AgSbSe in Pnma, No. 62 / r2SCANh / net magnetic moment μ: 0.00 μB/atom
AuK$_{3}$Te in Cmcm, No. 63 / r²SCAN / compression modulus: 14 GPa
In$_{8}$N$_{3}$OTi$_{8}$ in R$\bar{3}$m, No. 166 / r²SCAN / formation energy: -0.99 eV per atom
Be$_{2}$GaRu$_{2}$ in I4/mmm, No. 139 / r²SCAN / V/N: 11.4 Å3/atom
Co$_{3}$ScSi$_{2}$ in P6/mmm, No. 191 / r²SCAN / formation energy: -0.57 eV per atom
Li3Fe2F7 in C2/c / r2SCAN+U / shear modulus μ: 26 GPa / tensile modulus: 68 GPa
K$_{4}$O$_{4}$Zr in P$\bar{1}$, No. 2 / r2SCAN+rVV10 / net magnetic moment μ: 0.00 μB/atom
Ag$_{13}$Zn$_{2}$ in P$\bar{1}$, No. 2 / r²SCAN / compression modulus: 99 GPa
HgSb2 in P-3m1, interstitial C / r2SCAN+rVV10 (remark: sensitive to the k-mesh) / E$_{bind}$ (single C interstitial): -3.18 eV
Mo$_{3}$P in I$\bar{4}$2m, No. 121 / r²SCAN / net magnetic moment μ: 0.00 μB/atom
Sc$_{3}$Te(1 3 1) surface in Cmcm, No. 63 / PBEsol / surface energy σ: 1.14 J m⁻²
Mo$_{2}$O$_{9}$Zn$_{3}$ in P2$_{1}$/m, No. 11 / r²SCAN / V/N: 14.6 Å3/atom; vs measured: volume 14.68 Å³/atom (diffraction)
BaCo$_{2}$Ge$_{2}$ in I4/mmm, No. 139 / r²SCAN / net magnetic moment μ: 0.00 μB/atom
CuMn$_{2}$O$_{6}$(2$\bar{1}$$\bar{1}$2) surface in P$\bar{3}$1m, No. 162 / r2SCAN+U+rVV10 / surface energy σ: 1.09 J m⁻²
zinc-blende Ge$_{0.5}$Si$_{0.5}$(1 1 0) surface, atoms: as cut, against: water / r2SCAN+rVV10 / ionization potential (semilocal DFT): 5.24 eV / E$_{vac}$ − E$_{CBM}$ (semilocal DFT): 4.52 eV
RuRh in Pmma, (100) surface / r²SCAN / work function: 5.15 eV
Ge$_{2}$MnSe$_{4}$ in C2/m, No. 12 / r2SCAN+rVV10 / formation energy: -0.42 eV per atom
Cd$_{2}$Nb$_{2}$O$_{7}$(2 1 1) surface in Fd$\bar{3}$m, No. 227 / r2SCAN+rVV10 (remark: may be polar) / surface energy σ: 1.49 J m⁻²
CaGaSn(10$\bar{1}$4) surface in P6$_{3}$/mmc, No. 194 / r²SCAN / work function: 4.05 eV
AgIr$_{3}$La$_{6}$ in P2$_{1}$/m, No. 11, neutral iridium vacancy defect / r²SCAN / vacancy-induced Δμ$_{tot}$: 0.00 μB
Al$_{4}$Ca$_{12}$Fe$_{3}$O$_{48}$Si$_{4}$YZr$_{8}$ in C2, No. 5 / r2SCAN+U / V/N: 12.5 Å3/atom
Gd$_{3}$O$_{12}$Y$_{5}$ in P1, No. 1 / r²SCAN / shear modulus μ: 63 GPa / tensile modulus: 165 GPa
CeIrSi(1 1 0) surface in P2$_{1}$3, No. 198 / r²SCAN / surface energy σ: 1.45 J m⁻²
Ag2CdGeTe2S2 in C2, (100) surface / r²SCAN (remark: on (100), next to Ag and S) / r2SCAN H$_{2}$(g) dissociative chemisorption barrier: 1.489 eV / E$_{FS}$(H$_{2}$ dissociation, adjacent fragments, r²SCAN): 1.28 eV / DFT-r2SCAN transition-state energy for bond cleavage in H$_{2}$: 1.49 eV